{"formula": "HgRh2S4", "sg": "Fd-3m", "case": "start: HSE06", "xc": "G0W0 from HSE06 (with r²SCAN's spin-orbit coupling added)", "least direct gap by G0W0 from HSE06 with spin-orbit coupling [eV]": 1.83, "excess of the least direct gap over the band gap by G0W0 from HSE06 with spin-orbit coupling [eV]": 0.06}
{"formula": "LiZn2InTe4", "sg": "I-42m", "case": "interstitial H", "xc": "the study of a defect in DD-RSH-CAM (with r²SCAN+rVV10's lattice and size correction)", "defect's donor level by DD-RSH-CAM, below the conduction-band bottom [eV]": 1.26, "defect's acceptor level by DD-RSH-CAM, above the valence-band top [eV]": 1.44, "defect's deepest level by DD-RSH-CAM, from the nearer band edge [eV]": 1.26, "formation energy of interstitial H⁺ at the valence-band top, from H2 gas, by DD-RSH-CAM [eV]": 0.75}
{"formula": "K3Au", "sg": "C2/m", "xc": "r²SCAN+rVV10", "magnetic moment [μB per atom]": 0.00}
{"formula": "Ag3TaO4", "sg": "I-43m", "xc": "HSE06", "computed band gap [eV]": 1.24}
{"formula": "FeOCl-type titanium(III) oxide chloride", "sg": "Pmmn", "xc": "HSE06", "magnetic moment [μB per atom]": 0.00}
{"formula": "FeNiGe", "sg": "F-43m", "xc": "r2SCAN", "largest atomic moment [μB]": 3.27, "magnetisation [T]": 1.07, "size of the spin polarisation at Fermi level [%]": 4, "lead of parallel spins over the best other order [meV per magnetic atom]": 34}
{"formula": "Ni2ZnGa", "sg": "Fm-3m", "case": "(211)-oriented surface, nonmagnetic calculation", "xc": "r2SCAN", "work function [eV]": 4.49}
{"formula": "Ni9Zn2Ga7", "sg": "Cmmm", "case": "slab: large", "xc": "r2SCAN", "adsorption energy of H by r2SCAN [eV]": -0.46, "adsorption energy of H less that of CH3 by r2SCAN [eV]": -1.30}
{"formula": "MnPtGe", "sg": "P-62m", "case": "(0001)-oriented surface", "xc": "r2SCAN", "surface energy [J/m²]": 1.28}
{"formula": "Li12InAl3Sb8", "sg": "P-4", "xc": "r²SCAN+rVV10", "shear modulus [GPa]": 26, "Young's modulus [GPa]": 64}
{"formula": "Ni11Ru11Al20Te2", "sg": "P-4m2", "xc": "r2SCAN", "remark": "the magnetic order is undecided", "magnetic moment [μB per atom]": 0.00}
{"formula": "Fe6Si2P", "sg": "P-62m", "case": "(10-11) surface", "xc": "r2SCAN", "work function [eV]": 4.27}
{"formula": "Mg3SeS2", "sg": "Immm", "xc": "r²SCAN+rVV10", "formation energy [eV per atom]": -1.62}
{"formula": "Ir6ZnGa5", "sg": "Immm", "case": "(100)-oriented surface", "xc": "r2SCAN", "remark": "on (100), nearest to Ir and Zn", "barrier to splitting adsorbed H2O in r2SCAN [eV]": 0.81, "barrier to splitting gaseous H2O in r2SCAN [eV]": 0.43, "transition-state energy for splitting H2O in r2SCAN [eV]": 0.43}
{"formula": "Rb2Sb4O11", "sg": "C2/m", "xc": "r2SCAN", "volume [Å³ per atom]": 15.8, "experiment": "volume 15.59 Å³/atom (120 K, diffraction)"}
{"formula": "Sc2NiGa2", "sg": "Amm2", "xc": "r2SCAN", "bulk modulus [GPa]": 93}